r2SCAN+D4 gives Si3N2H6Br6 in #8 a V/N of 22.7 Å3/atom.

When CsI (Pm-3m) is measured, the volume is 47.62 Å³/atom (diffraction). HSE06 predicts that cesium iodide in #63 has a V/N of 54.2 Å3/atom.

r2SCAN predicts that Mg4KP3 in #166 has a V/N of 23.2 Å3/atom.

r2SCAN predicts that Ga2EuH8 in #87 has a V/N of 16.0 Å3/atom.

PBEsol predicts that Co4ZrP2 in #136 has a V/N of 11.6 Å3/atom.

PBE gives La3B12O2 in #139 a V/N of 11.2 Å3/atom.

r2SCAN+U gives CoPO4·H2O in #2 a V/N of 9.1 Å3/atom.

rev-vdW-DF2 gives NaRbO in #129 a V/N of 18.0 Å3/atom.

r2SCAN+rVV10 predicts that BiSnAsTe in #160 has a V/N of 29.6 Å3/atom.

In the lab, Ba5Ge3 (P4/ncc) shows a volume of 37.54 Å³/atom (298 K, diffraction). r2SCAN gives Ba5Ge3 in #140 a V/N of 38.1 Å3/atom.

r2SCAN gives MgRbCsBr2Cl2 in #62 a V/N of 35.1 Å3/atom.

r2SCAN+rVV10 gives Li2VI4 in Cmmm a V/N of 29.2 Å3/atom.